Bi2O3 in P-421c (-0.5% biaxial strain in the (001) plane) was studied in SCAN, where its calculated band gap Eg equals 1.8 eV. In experiments on unstrained Bi2O3 (β, tetragonal, P-421c), the band gap is 2.58 eV.
Within LDA, HgMg3Se2Te2 in Amm2 is found to have a calculated band gap Eg of 0.8 eV.
Within PET-OMAD-S (machine-learned potential), GaMg2SiSr2 in P2_1/m is found to have a G_VRH of 25.05 GPa, a modulus of elasticity (Hill average) of 60.82 GPa, a Hill-averaged Poisson ratio of 0.214, a polycrystalline longitudinal elastic wave velocity vl of 4.489 km/s, a transverse sound velocity vt of the polycrystalline aggregate of 2.707 km/s and an elastic Debye temperature θD of 300.6 K.
Within SevenNet-0 (machine-learned potential), Al2Li2SeTe3 in C2 is found to have a formation energy from the elements of -0.8 eV/atom.
AsIn2O8V in I-4 was studied in HSE, where its calculated Eg^dir equals 3.972 eV and its median ħω of optical transitions equals 8.562 eV.
Al3Co3W2 in P4mm was studied in GGA-PBEsol, where its DOS within ~0.2 eV of EF equals 0.820 states/eV per atom.
Within r2SCAN+rVV10, Co5Fe in Cmmm is found to have a formation energy from the elements of 0.0 eV/atom.
Li2AgAsI6 in R-3 (at 4 GPa) was studied in GGA-PBEsol, where its hole effective mass (harmonic mean over directions) equals 0.436 m₀.
Within r2SCAN+rVV10, C2H5NO2 in P31 (at 4 GPa) is found to have an average volume per atom of 7 Å³/atom. In the lab, C2H5NO2 (P31) at ambient pressure shows a volume of 7.84 Å³/atom (295 K, diffraction).
Within r2SCAN+rVV10, C6H4F4Cl2N2 in P-1 is found to have a calculated Eg^dir of 3.407 eV.
Within HSEsol, IrTa4 in I4/m is found to have a DOS within ~0.2 eV of EF of 0.431 states/eV per atom.
FeIn5Ni4 in P4/mmm was studied in GGA-PBEsol, where its DOS within ~0.2 eV of EF equals 0.666 states/eV per atom, its spin polarisation of the electronic states near the Fermi level equals -37.78 % and its largest local magnetic moment (spin contribution) equals 2.180 Bohr magnetons.